Computed values

We ran DFT (r2SCAN) on Vac_Si^× (6-fold site) in ordered Ge0.5Si2.5N4 (R-3m, #166) (28-atom cell) and found that its maximum spin magnetic moment on a single atom is 0.474 μB. When the (111) surface of Fe3Ge (Pm-3m) (6.2 Å film) is calculated with DFT (PBEsol), the maximum spin magnetic moment on a single atom is 2.223 μB. In the lab, ScFeO3 (R3c) shows an ordered moment of 3.71 μB (for Fe, 5 K, neutron powder diffraction). We ran DFT (PBEsol) on LiNbO3-type ScFeO3 and found that its maximum spin magnetic moment on a single atom is 3.893 μB. When NiPdPt2Co4O8 (C2/m) is calculated with DFT (PBEsol) (remark: doubtful), the maximum spin magnetic moment on a single atom is 0.299 μB. We ran DFT (PBEsol) on Ag_Cd in cesium cadmium tribromide (P6_3/mmc, #194) (1 in 6) and found that its maximum spin magnetic moment on a single atom is 0.272 μB. When Vac_Ta^× (site 1 of 2) in MgHfTa2O8 (C2, #5) (24-atom cell) is calculated with DFT (PBE) (remark: doubtful), the maximum spin magnetic moment on a single atom is 0.938 μB. We ran DFT (PBEsol) on Vac_Si^× in carborundum (Imm2, #44) (under -3% of biaxial strain in the (110) plane, 32-atom cell) and found that its maximum spin magnetic moment on a single atom is 0.266 μB. We ran DFT (PBEsol) on the (001) surface of CoS2 (Pa-3) (5.4 Å film) and found that its maximum spin magnetic moment on a single atom is 0.798 μB. When Ag_Si in silicon(IV) oxide (P6_322, #182) (1 in 12) is calculated with DFT-LDA (remark: doubtful: the cell's symmetry or starting geometry may have kept it from a lower structure), the maximum spin magnetic moment on a single atom is 0.760 μB. We ran hybrid DFT (HSE06) on Sb2ScFeO6 (R3m, #160) (remark: not the ground state) and found that its maximum spin magnetic moment on a single atom is 4.209 μB. We ran hybrid DFT (HSE06) on the (001) face of huebnerite manganese tungsten oxide (10.0 Å film) and found that its maximum spin magnetic moment on a single atom is 4.525 μB. We ran DFT-LDA on BaSrLaRuO6 (R3) and found that its maximum spin magnetic moment on a single atom is 1.464 μB.